DFT results

Ag2MoO4 (space group Fd-3m)
functional: PBE0
remark: the highest polar mode's
zone-centre transverse optical phonon frequency: 802 cm^-1

Zn₃As₂ (space group P4₂/nmc)
functional: RPBE
formation energy: -0.14 eV atom⁻¹
experimental value: formation enthalpy = -136 kJ/mol

orthorhombic BeSiN2 (space group Pna21)
functional: optB88-vdW
rigidity modulus μ of the isotropic aggregate: 178 GPa
E_iso: 422 GPa
isotropic Poisson ratio ν: 0.185
elastic tensor component C11: 498 GPa
elastic tensor component C12: 118 GPa
elastic tensor component C13: 73.4 GPa

NbCuK₂S₄ (space group Fddd)
functional: SCAN
average volume per atom: 26.1 Å³/atom
experimental value: volume = 26.50 Å³/atom (diffraction)